crystal; space group; functional; mean atomic volume [Å^3/atom]; experiment
α-Ti; P63/mmc; PET-OMat-S (machine-learned potential); 17.3; volume 17.64 Å³/atom (diffraction)